Simulation summary

## HfV (P-6m2)
DFT (r2SCAN) results
net magnetic moment: 0.70 μB/atom

## α-sodium hydroxide, at a pressure of 1.5 GPa
HSE06@PBE results
theoretical band gap: 4.81 eV

## Al6N5P (Cm)
DFT (PBEsol) results
mean distance from the Al site to its first shell of neighbours: 1.960 Å

## MgCd2SnO4 (Amm2)
r2SCAN+D3(BJ) results
volume: 14.8 Å³/atom

## Sr2FeTaO6 (P4/mmm), -1.6% strain applied along the [100] axis
DFT (r2SCAN) results
net magnetic moment: 0.47 μB/atom

## sodium niobium oxide (Amm2)
DFT (PBEsol) results
volume: 12.4 Å³/atom
experiment: NaNbO3 (Pbcm): volume 11.88 Å³/atom (diffraction)

## ScNbH2 (Pmmm), (100) plane strained biaxially by +3.6%
DFT (r2SCAN) results
density of states within about 0.2 eV of the Fermi level: 0.387 states/eV per atom

## In3GaSe2S2 (R3m), (0001) plane strained biaxially by -0.5%
PBE+D3(BJ) results
lattice constant a: 3.866 Å
lattice constant c: 48.70 Å
density: 5.027 g/cm³
mean distance to the nearest neighbour: 2.548 Å
shortest distance from In to its first shell of neighbours: 2.532 Å
longest distance from In to its first shell of neighbours: 2.789 Å

## InSe (I4/mcm), on the lattice of InTe
DFT (LDA) results
theoretical smallest direct gap: 0.404 eV
experiment: unstrained InSe (hexagonal layered): smallest direct gap 1.4 eV

## alpha-HGaO2 (Pnma)
MACE-MPA-0 (machine-learned potential) results
volume: 8.5 Å³/atom
experiment: volume 8.21 Å³/atom (303 K, diffraction)

## CsRbAgAsCl6 (F-43m), using the CsRbAgSbCl6 cell parameters
TPSS results
theoretical smallest direct gap: 2.428 eV

## CoNi3Si8 (P4/mmm), [110], [001] shear strain component = +1.12%
GFN1-xTB (tight binding) results
remark: doubtful: it relaxed to a cell whose proportions differ from the given one's by over 8%
energy relative to the unstrained cell: 0.106 meV/atom
shear stress: 0.213 GPa

## K3ClI2 (P-3m1), (11-20) plane strained biaxially by -1.2%
DFT (PBEsol) results
energy relative to the unstrained cell: 0.858 meV/atom
mean in-plane stress, positive in tension: -0.304 GPa

## SnSSe (P-3m1), -1.6% biaxial strain in the (0001) plane
PBE+D3(BJ) results
theoretical smallest direct gap: 1.127 eV

## WTiS3Se (P3m1)
SevenNet-0 (machine-learned potential) results
remark: doubtful: it includes the strain energy of another functional's geometry
formation energy: -0.96 eV/atom

## Au2AlSn (P-6m2), -0.75% strain applied along the [0001] axis
SCAN results
density of states within about 0.2 eV of the Fermi level: 0.266 states/eV per atom
mean Fermi velocity: 11.42 10⁵ m/s
energy relative to the unstrained cell: 0.638 meV/atom
uniaxial stress, positive in tension: -1.160 GPa

## Mn2Ge2Se3Te (Pm)
DFT (LDA) results
net magnetic moment: 1.18 μB/atom

## orthorhombic antimony sulfide, using the Sb2Se3 cell parameters
HSE06@PBE results
theoretical smallest direct gap: 1.906 eV
experiment: unstrained Sb2S3 (Pnma): smallest direct gap 1.72 eV (single crystal, direct, optical absorption)

## ordered AlP0.5As0.5 (Pmn21)
DFT (LDA) results
shear modulus (Hill average): 46.04 GPa
Young's modulus (Hill average): 116.2 GPa
Poisson's ratio (Hill average): 0.262
Vickers hardness (empirical estimate): 6.952 GPa
longitudinal speed of sound in a polycrystal: 6.740 km/s

## IrVO3 (R3c)
SevenNet-0 (machine-learned potential) results
remark: not the ground state
lowest optical phonon at the zone centre (negative if imaginary): 120.3 cm⁻¹

## CsBiZr2O6 (P4/mmm)
DFT (PBE) results
theoretical smallest direct gap: 2.545 eV

## ordered Mo5Ge1.5Si1.5 (Fmm2), -3.6% strain applied along the [100] axis
PET-OMat-S (machine-learned potential) results
energy relative to the unstrained cell: 20.58 meV/atom
uniaxial stress, positive in tension: -12.41 GPa

## ZrCo7Si8 (Pmmm)
DFT (PBEsol) results
formation energy: -0.47 eV/atom

## ordered Al0.25In0.75As (P-43m), using the AlIn3P4 cell parameters
DFT (r2SCAN) results
remark: without LO-TO splitting
highest zone-center phonon frequency: 381 cm-1

## CdPb3STe3 (Pmm2)
DFT (PBEsol) results
theoretical band gap: 0.47 eV

## ZrTiO4 (Cmmm), +3.6% biaxial strain in the (001) plane, other dimensions held
rigid-ion Morse (force field) results
energy relative to the unstrained cell: 47.65 meV/atom
mean in-plane stress, positive in tension: 16.58 GPa

## CuInO2 (P4mm), at 6 GPa
DFT (PBEsol) results
remark: doubtful
lattice constant c: 2.958 Å
density: 7.775 g/cm³
change in volume: -6.827 %

## Rb2MnTe2 (Ibam), -2.25% biaxial strain in the (001) plane, other dimensions held
PBEsol+U results
largest spin moment on one atom: 4.491 μB

## ordered Mg0.75Cd0.25F2 (Pm-3m)
DFT (PBE) results
remark: without LO-TO splitting
highest zone-center phonon frequency: 473 cm-1

## molybdenum ditelluride, two-dimensional crystal
DFT (PBE) results
lattice constant a: 3.441 Å
lattice constant b: 6.373 Å
mean distance to the nearest neighbour: 2.740 Å
height between the outermost atoms: 4.125 Å

## FeNiSbI (P3m1)
DFT (PBEsol) results
formation energy: 0.10 eV/atom

## InGaAsP (Cm), (010) plane strained biaxially by -1%
WC results
theoretical band gap: 0.16 eV